Simulation summary

Co2NbZn [No. 225] was studied in HSE06 hybrid DFT (remark: doubtful), where its lowest ω_opt(Γ) (< 0 if imaginary) equals 187.2 cm-1.
Within rVV10, Co2CrS4 [No. 111] is found to have a volume per atom of 19.0 A^3/atom.
Within mBEEF, Nb2PtTi [No. 40] is found to have a volume per atom of 16.4 A^3/atom.
Within SCAN, K6O2S [No. 162] (at 6 gigapascals) is found to have a volume per atom of 22.6 A^3/atom.
Fe2O7P2 [No. 12] was studied in DFT (PBEsol) (remark: without LO-TO splitting), where its ω_max(Γ) equals 1124 cm-1.
In the lab, MoP (P-6m2) shows a bulk modulus of 213 GPa (WC-type hexagonal, powder, 300 K, high-pressure synchrotron XRD). Within r2SCAN meta-GGA, MoP [No. 187] is found to have a K_0 of 230 GPa.
Within DFT (PBEsol), IrO6PbRu [No. 149] (at 8 gigapascals) is found to have a calculated VBM–CBM gap of 0.00 eV.
Within r2SCAN+SOC, AsClHg3I2 [No. 6] is found to have a ΔE_f of -0.44 eV atom⁻¹.
Within MS0, Au3CsRb2Sb2 [No. 166] (remark: doubtful) is found to have an electron effective mass of 0.37 m_0.
In the lab, unstrained Se (trigonal selenium, P3121) shows a highest zone-centre phonon of 237 cm⁻¹ (single crystal, A1, Raman). Within PET-MAD-S 1.6+D3(BJ) (machine-learned potential), trigonal Se [P3121] (+3.38% shear strain between [0001] and [1-100]) (remark: without LO-TO splitting) is found to have an ω_max(Γ) of 221 cm-1.
AgCs3MoO8W [No. 156] was studied in PET-OMat-S (machine-learned potential) (remark: doubtful: the cell is unstable against strain in DFT), where its elastic modulus C11 equals 21.58 GPa, its elastic modulus C12 equals 34.17 GPa, its elastic modulus C13 equals 9.83 GPa, its elastic modulus C33 equals 57.65 GPa and its elastic modulus C44 equals -2.10 GPa.
H2SSr2 [No. 164] was studied in DFT-LDA, where its electron effective mass equals 0.58 m_0.
Within HSE06 hybrid DFT, Au2BiGe2Sb [No. 6] is found to have a volume per atom of 22.7 A^3/atom.
Experiment gives PtTi3 (Pm-3n) at ambient pressure a volume of 15.91 Å³/atom (diffraction). A15 PtTi3 (at 1.5 gigapascals) was studied in HSE06 hybrid DFT, where its volume per atom equals 15.6 A^3/atom.
N2OSr3Zn [No. 123] was studied in PET-OMAD-S (machine-learned potential), where its K_0 equals 75 GPa.
Experiment gives Ge2Ti (Fddd) a volume of 15.97 Å³/atom (diffraction). Ge2Ti [No. 180] was studied in HISS, where its volume per atom equals 15.4 A^3/atom.
Ag2Sb [No. 225] was studied in HSE06 hybrid DFT, where its lowest ω_opt(Γ) (< 0 if imaginary) equals 80.73 cm-1.
Within vdW-DF-cx, Ruddlesden-Popper Sr2TiO4 [I4/mmm] (+1.2% shear strain between [110] and [001]) is found to have an E_strained − E_unstrained of 0.434 meV per atom and a tangential stress of 0.852 GPa.
AgGa2Zr [No. 123] was studied in MACE-MPA-0 (machine-learned potential), where its K_0 equals 99 GPa.
H4KPd2Rb3 [No. 38] was studied in r2SCAN meta-GGA, where its electron effective mass equals 0.36 m_0.
Within DFT (PBEsol), O2Ru [No. 58] (in the RuN2 lattice) is found to have a mean density of states in a window of roughly ±0.4 eV centred on E_F of 0.607 states/eV per atom and a max. Γ phonon freq. (computed cell) of 835.7 cm-1.
Within MACE-MPA-0 (machine-learned potential), Ca4NPSe [No. 63] is found to have a volume per atom of 22.9 A^3/atom.
AlAu5 [No. 189] was studied in DFT (PBEsol), where its K_0 equals 166 GPa.
Within DFT (PBEsol), Li5Pt [No. 189] is found to have a volume per atom of 14.9 A^3/atom.
Within HSE06 hybrid DFT, TiS2 [P42/mnm] (at 2 GPa) is found to have a lowest ω_opt(Γ) (< 0 if imaginary) of -47.91 cm-1.
BaCaAg2As2 [P-3m1] was studied in r2SCAN meta-GGA, where its lattice constant a equals 4.549 Å, its unit-cell parameter c equals 8.321 Å, its density equals 6.045 g/cm³, its nearest-neighbor distance averaged over all atoms equals 2.857 Å, its shortest Ag–neighbor distance in the first coordination shell equals 2.632 Å and its longest Ag–X distance (X = first-shell neighbor) equals 2.632 Å.
Within HSE06 hybrid DFT, As3BiGa4 [No. 215] is found to have a calculated VBM–CBM gap of 0.23 eV.
BaCuGeSn2 [No. 107] was studied in LAK (remark: doubtful: it includes the strain energy of another functional's geometry), where its ΔE_f equals -0.26 eV atom⁻¹.
CaPdF6 [Fm-3m] (+3% biaxial strain in the (111) plane) was studied in DFT (PBEsol), where its E_strained − E_unstrained equals 4.072 meV per atom and its avg. in-plane stress (+ = tension) equals 1.254 GPa.
Within PBEsol+DMFT, A15 AuNb3 is found to have a largest persistent d-electron local moment in the paramagnet of 0.216 μ_B, a largest equal-time local magnetic moment of any d shell of 1.757 μ_B and a mass enhancement factor of 1.169.
S2Se4Sn2Ta [No. 156] was studied in r2SCAN+rVV10, where its mean density of states in a window of roughly ±0.2 eV centred on E_F equals 0.266 states/eV per atom, its G_Hill equals 22.88 GPa, its Hill-averaged Young's modulus equals 56.91 GPa, its elastic modulus C11 equals 129.9 GPa, its elastic modulus C12 equals 35.55 GPa and its elastic modulus C13 equals 11.34 GPa.
Pb5HgSe3Te3 [P3m1] was studied in r2SCAN meta-GGA, where its ΔE_f equals -0.48 eV atom⁻¹.